DFT results

MgGdPtGe2 (I-4m2) / r2SCAN+SOC / magnetic moment per atom: 1.40 μB/atom
CdZnTe2 (No. 25) / HSE06 / formation enthalpy: -0.60 eV/atom
Cu10InSn (C2/m), -0.8% biaxial strain in the (010) plane / HSE06 / calculated Eg: 0.00 eV
Au2CuSn (No. 123) / r2SCAN / formation enthalpy: 0.04 eV/atom
RbLiO (No. 216) / r2SCAN / V/N: 18.9 Å^3/atom [observed: RbLiO (Pnma): volume 17.11 Å³/atom (diffraction)]
Pb3CdSn2Te6 (No. 38) / HSE06 / formation enthalpy: -0.38 eV/atom
B2 CoAl / EAM (force field) (remark: without LO-TO splitting) / top zone-centre optical mode: 293 1/cm
Ta2Mo3Ni (R-3m) / PBEsol / V/N: 15.5 Å^3/atom
Nb3HfCN3 (No. 99) / PBEsol / formation enthalpy: -1.21 eV/atom
Zr2N2O (No. 139) / SevenNet-l3i5 (machine-learned potential) / GH: 31.87 GPa / E_Hill: 88.97 GPa / single-crystal elastic constant C11: 162.6 GPa / single-crystal elastic constant C12: 121.5 GPa / single-crystal elastic constant C13: 124.1 GPa / single-crystal elastic constant C33: 236.2 GPa
Pt2SnSiS2 (No. 4) / LDA (remark: doubtful: it includes the strain energy of another functional's geometry) / excess enthalpy over a mechanical mixture of Pca21 PtSiS and Pca21 PtSnS: 43.64 meV per atom
TiIrGeSi (Cmmm) / SevenNet-l3i5 (machine-learned potential) / lowest ω_opt(Γ) (< 0 if imaginary): 23.73 1/cm
orthorhombic BaSi2 (Pnma), +0.8% biaxial strain in the (010) plane / evGW@r2SCAN / calculated Eg: 1.58 eV [observed: unstrained BaSi2 (Pnma): band gap 1.24 eV (diffuse reflectance)]
SrPdF6 (No. 225) / HSE06 / lowest ω_opt(Γ) (< 0 if imaginary): -39.38 1/cm
MgBeSn2P2As2 (No. 1), +3% biaxial strain in the (001) plane / HSE06 / V/N: 24.1 Å^3/atom
Mo2PtAg (No. 25) / PBEsol / formation enthalpy: 0.08 eV/atom
Sr2RuH6 (No. 225), +3% biaxial strain in the (001) plane / DD-r2SCANH / calculated lowest direct bandgap: 4.634 eV
Sc3Ag2Zn (P4/mmm), on the lattice of Sc3Ni2Zn / r2SCAN (remark: without LO-TO splitting) / top zone-centre optical mode: 267 1/cm
NbAuIn2 (No. 123) / r2SCAN / electrical resistivity at 300 K: 12.9 micro-ohm cm
Be2TeO (No. 65) / SOGGA11-X / median ħω of optical transitions: 8.545 eV
Ti3AsN2 (No. 194) / MACE-MPA-0 (machine-learned potential) / bulk modulus: 201 GPa
Cu2HgSiSeS2Te (No. 8), -0.5% uniaxial strain along [100] / r2SCAN (remark: without LO-TO splitting) / top zone-centre optical mode: 462 1/cm
SnPbTi2O6 (No. 99) / r2SCAN+rVV10 / effective mass of electrons: 1.03 m_0
MgZn2Cl6 (No. 12), on the lattice of MgCd2Cl6 / rVV10 (remark: without LO-TO splitting) / top zone-centre optical mode: 281 1/cm
HfTi5Mo2Ga4 (No. 12), +0.8% biaxial strain in the (001) plane / PBEsol / average DOS within approximately ±0.4 eV of the Fermi level: 0.601 states/eV per atom / strain-induced change in total energy: 1.646 meV per atom / mean in-plane stress σ∥ (positive = tensile): 2.138 GPa
InTaO4 (No. 30) / PBEsol / V/N: 12.1 Å^3/atom [observed: InTaO4 (P2/c): volume 11.98 Å³/atom (diffraction)]
V3Cr (No. 123) / PBEsol (remark: without LO-TO splitting) / top zone-centre optical mode: 303 1/cm
WInO4 (No. 14), -2.4% uniaxial strain along [100] / SevenNet-0 (machine-learned potential) / V/N: 12.7 Å^3/atom
SrHgSi (P63/mmc) / LDA / V/N: 24.4 Å^3/atom
V6IrNi (Pm-3) / SCAN / formation enthalpy: -0.43 eV/atom
Mn2Ge (No. 194), +0.5% biaxial strain in the (0001) plane / LDA / average DOS within approximately ±0.2 eV of the Fermi level: 1.015 states/eV per atom / spin polarization near EF: -27.70 % / maximum local spin moment: 2.658 μB
NaAuHPS4 (P1) / HSE06 / formation enthalpy: -0.45 eV/atom